DFT results

[PBEsol] Li (Im-3m), -1.5% biaxial strain in the (001) plane: resistivity ρ at 300 K = 11 μΩ-cm [experiment: unstrained Li (Im-3m): resistivity 8.55 μΩ cm (273 K, conductivity)]
[PBEsol] V (Im-3m): resistivity ρ at 300 K = 25 μΩ-cm [experiment: resistivity 19.7 μΩ cm (293 K)]
[PBEsol] AuGa2 (Fm-3m), +3% biaxial strain in the (001) plane, other dimensions held: resistivity ρ at 300 K = 11 μΩ-cm [experiment: unstrained AuGa2 (Fm-3m): resistivity 13 μΩ cm (295 K, quoted from Jan et al.)]
[PBEsol] GeSiV (No. 129): resistivity ρ at 300 K = 13 μΩ-cm
[PBEsol] rock-salt lanthanum monotelluride (No. 225) (remark: doubtful): resistivity ρ at 300 K = 24 μΩ-cm [experiment: resistivity 50 μΩ cm (NaCl type)]
[PBEsol] AgCu2Al (P-3m1): resistivity ρ at 300 K = 6 μΩ-cm
[PBEsol] Zr2TaC3 (P-3m1): resistivity ρ at 300 K = 19 μΩ-cm
[PBEsol] CNNb4Ru2 (No. 164): resistivity ρ at 300 K = 58 μΩ-cm